DFT-HSE06 run on CeCu2LaO2S2 (P4mm) finished: calculated energy gap = 2.7 eV
GW (G₀W₀@HSE06) run on AgCuIn2Se4 (I-42m) finished: calculated energy gap = 0.9 eV [measured: AgCuIn2Se4 (alloy, I-42d): band gap 1.09 eV (film, 300 K, optical transmission)]
DFT-HSE06 run on Cs2InF6 (P63mc) finished: calculated energy gap = 0.4 eV
DFT-HSE06 run on Tl3Pu2HfS6 (C2/m) finished: calculated energy gap = 0.4 eV